Within r2SCAN50, the aluminum vanadium oxide Al3VO7 (R3m) is found to have a computed VBM–CBM gap of 8.49 eV. C20H10N2 (P-1) (at p = 2 GPa) was studied in r2SCAN+D3(BJ), where its V/N equals 8.9 Å³/atom. Measurements on C20H10N2 (P-1) at ambient pressure find a volume of 10.24 Å³/atom (100 K, diffraction). dimorphite (As4S3) (Pnma) was studied in DD-r2SCANH (remark: doubtful: the cell may not be fully relaxed), where its computed VBM–CBM gap equals 3.54 eV. B20 AlPt (P213) (-2.4% axial strain in the [001] direction) was studied in PET-MAD-S 1.6 (machine-learned potential), where its strain energy per atom equals 5.369 meV atom⁻¹ and its applied uniaxial stress (σ > 0 for tension) equals -4.932 GPa. Within GGA-PBEsol, the hafnium nickel silicide HfNiSi3 (P2/m) is found to have a mean density of states in a window of roughly ±0.2 eV centred on E_F of 0.185 states/eV per atom. Ga5In2PSb6 (R3m) (in the unit cell of In2Ga5PAs6) was studied in GGA-PBEsol, where its mean density of states in a window of roughly ±0.4 eV centred on E_F equals 0.089 states/eV per atom. Na5NpO6 (C2/m) (+2.25% biaxial strain in the (100) plane, other dimensions held) was studied in PBEsol+D3(BJ)+SOC, where its strain energy per atom equals 5.681 meV atom⁻¹ and its direction-averaged in-plane stress σ_ip (positive for tension) equals 3.138 GPa. Within PET-OMat-S (machine-learned potential), the Cs-Ni-Bi compound Cs2NiBi2 (Cmcm) is found to have a modulus of rigidity (Hill average) of 4.33 GPa, a VRH Young's modulus of 11.58 GPa, a Poisson's ratio from the Hill-averaged bulk and shear moduli of 0.338, a speed of sound (longitudinal, polycrystalline) of 1.724 km/s, an isotropic aggregate V_S of 0.853 km/s and a Debye temperature (elastic) of 82.35 K. Within r2SCAN meta-GGA, CoBa2PO6 (Fm-3m) (in the unit cell of Sr2CoPO6) is found to have a spin polarization ratio near the Fermi energy of -100 % and a maximum local spin moment of 2.901 μ_B. Within PBEsol+D3, LaFCl2 (R3m) (remark: doubtful: it relaxed to a cell whose proportions differ from the given one's by over 8%) is found to have a harmonic mean of the directional hole effective masses of 0.931 m0. Within rVV10, the manganese cobalt germanide Mn2CoGe (P4/mmm) (biaxially strained by -3% in the (001) plane) is found to have a mean density of states in a window of roughly ±0.2 eV centred on E_F of 0.906 states/eV per atom, a mean magnitude of the group velocity on the Fermi surface of 2.173 10⁵ m/s, a spin polarization ratio near the Fermi energy of -22.19 %, a maximum local spin moment of 2.120 μ_B, a MAE (positive for easy axis) of 0.058 meV atom⁻¹ and a magneto-crystalline anisotropy energy (MAE) per volume (positive values favour an easy axis) of 0.788 MJ/m³. Pt5Ag (P4/mmm) was studied in r2SCAN+rVV10 (remark: doubtful: it includes the strain energy of another functional's geometry), where its formation energy equals 0.00 eV/atom.